Simulation summary

| formula | space group | system | experiment | theory | remark | atomic volume [Å³ per atom] |
|---|---|---|---|---|---|---|
| Nb3Pt2 | I4/mmm, no. 139 | - | - | PET-MAD-S 1.6 (machine-learned potential) | - | 17 |
| Cu3ZnAl2 | Imma | - | - | r²SCAN | - | 13 |
| InKSe | Cmcm, no. 63 | - | - | PET-MAD-S 1.6 (machine-learned potential) | - | 31 |
| HgSe2Te2Zn3 | Amm2, no. 38 | - | - | Stillinger-Weber (force field) | - | 27 |
| CoPd2Sn4 | C2/m, no. 12 | +1.5% (001) biaxial strain | - | PET-MAD-S 1.6 (machine-learned potential) | - | 20 |
| HfO6Si2 | C222, no. 21 | at 5 gigapascals | - | r²SCAN | - | 16 |
| Se2Si | P-3m1, no. 164 | - | Se2Si (Ibam): volume 28.25 Å³/atom (diffraction) | r²SCAN+D3(BJ) | - | 21 |
| Mn3FeCo4 | I4/mmm | - | - | MEAM (force field) | - | 11 |
| Rb2Se5Si2 | C2/c, no. 15 | - | - | PBEsol | - | 32 |
| SnCl3Br | Pmn21 | at 1 GPa | - | MACE-MPA-0+D3(BJ) (machine-learned potential) | - | 31 |
| WTi2Mo2C5 | R3m | - | - | PET-OMAD-S (machine-learned potential) | - | 10 |
| PbSe5Sn4 | C2/m, no. 12 | +1.2% (001) biaxial strain | - | SevenNet-l3i5 (machine-learned potential) | - | 29 |
| ScTi2Cr3 | P4/mmm | +2.4% biaxial strain in the (001) plane | - | SevenNet-l3i5 (machine-learned potential) | - | 15 |
| O4TiZr | I4_1md, no. 109 | at 9 gigapascals | - | rigid-ion Morse (force field) | - | 11 |
| ScAgLiAl | F-43m | - | - | BEEF-vdW | - | 17 |
| Cs2PbHfSe4 | P2/m | - | - | r²SCAN | - | 32 |
| PtSe2Te2Zr | Cm, no. 8 | - | - | rev-vdW-DF2 | - | 26 |
| Co4NbTa | P-3m1, no. 164 | - | - | HSE06 | doubtful | 14 |
| AgO6PdPt2 | Cmmm, no. 65 | +2.4% (001) biaxial strain | - | AM05 | - | 12 |
| MgSb4Sr4Zn | Cm, no. 8 | +0.75% (001) biaxial strain | - | PET-OMAD-S (machine-learned potential) | - | 32 |
| Ag3F7Ge | R3m, no. 160 | - | - | r²SCAN | - | 13 |
| Pb3SnS3Te | Amm2 | - | - | PBEsol | - | 27 |
| HSScSe | Cmc2_1, no. 36 | +3% (010) biaxial strain | - | rev-vdW-DF2 | - | 22 |
| Cu3MnNi2Pd2 | P4mm, no. 99 | - | - | PBEsol | - | 12 |